First-principles data

Crystal  Symmetry  Case  Functional  Result  experimental value
NiSe  P63/m  -  DFT-r2SCAN  lattice constant a 8.824 Å; lattice constant c 3.768 Å; density 5.397 g/cm³; mean distance to the nearest neighbour 2.270 Å; shortest distance between two atoms 2.270 Å  NiSe (phase not stated): density 7.2 g/cm³ (300 K)
HfZrTa2Te8  P-3m1  -  r2SCAN+D3(BJ)  lattice constant a 3.827 Å; lattice constant c 27.22 Å  -
zinc-blende SZn  -  substitutional tin on the zinc site, site fraction 1/16  DFT-HSE06  lattice constant a 5.489 Å; mean distance from the doped site to its 4 nearest neighbours 2.722 Å; change in volume per atom 3.556 %  -
NiPd3Se8  C2/m  substitutional chlorine on the selenium site (site 2 of 3), site fraction 1/24  r2SCAN+D3(BJ)  lattice constant a 9.847 Å; lattice constant b 7.384 Å; lattice constant c 8.066 Å; mean distance from the doped site to its 3 nearest neighbours 2.534 Å; change in volume per atom 0.353 %  -
Bi3S2SbTe4  Pm  -  HSE06+D3  lattice constant a 7.294 Å; lattice constant b 4.224 Å; lattice constant c 10.44 Å; density 6.997 g/cm³; mean distance to the nearest neighbour 2.881 Å; β of the conventional cell 102.5 °  -
AlAs5In6P2  R3m  substitutional silicon on the arsenic site (site 5 of 5), doped with 6.67% silicon  DFT-r2SCAN  lattice constant a 4.237 Å; lattice constant c 72.52 Å; mean distance from the doped site to its 4 nearest neighbours 2.517 Å; change in volume per atom -0.069 %  -
Cd3SeTe2  Cc  substitutional arsenic on the selenium site, site fraction 1/6  DFT-r2SCAN  lattice constant a 7.875 Å; lattice constant b 13.54 Å; lattice constant c 7.877 Å; mean distance from the doped site to its 4 nearest neighbours 2.593 Å; change in volume per atom -0.215 %  -
Pd4Sc5Si6  Immm  -  DFT-r2SCAN  lattice constant a 3.982 Å; lattice constant b 9.467 Å; lattice constant c 13.21 Å  a = 3.977, b = 9.46, c = 13.159 Å (293 K, diffraction, on the paper's own axes)
C6Ge23InSn6  Cm  -  DFT-r2SCAN  lattice constant a 13.01 Å; lattice constant b 11.37 Å; lattice constant c 11.11 Å  -
Ni6S2Si  I4mm  -  DFT-r2SCAN  lattice constant a 3.483 Å; lattice constant c 17.71 Å; density 6.870 g/cm³; mean distance to the nearest neighbour 2.261 Å; shortest distance between two atoms 2.118 Å  -
Pd3Pt  P-6m2  substitutional gold on the platinum site, doped with 25% gold  DFT-r2SCAN  lattice constant a 2.767 Å; lattice constant c 9.144 Å; mean distance from the doped site to its 12 nearest neighbours 2.791 Å; change in volume per atom 0.940 %  -
La3Au3Bi4  I-43d  Ni substituting for Au, 1 in 12  DFT-r2SCAN  lattice constant a 10.36 Å; mean distance from the doped site to its 8 nearest neighbours 2.923 Å; change in volume per atom -0.945 %  -
TaMoS3Se  P3m1  -  r2SCAN+rVV10  lattice constant a 3.282 Å; lattice constant c 25.04 Å  -
ScHf5N6  C2/m  -  DFT-r2SCAN  lattice constant a 5.534 Å; lattice constant b 9.580 Å; lattice constant c 5.533 Å  -
SrAgO2  P4/mmm  Au substituting for Ag, 1 in 8  DFT-r2SCAN  lattice constant a 4.205 Å; lattice constant c 3.363 Å; mean distance from the doped site to its 4 nearest neighbours 2.029 Å; change in volume per atom 0.349 %  -
BiLuO3  Pnma  -  DFT-HSE06  lattice constant a 6.143 Å; lattice constant b 8.288 Å; lattice constant c 5.683 Å; density 9.917 g/cm³; mean distance to the nearest neighbour 2.189 Å; shortest distance between two atoms 2.155 Å  -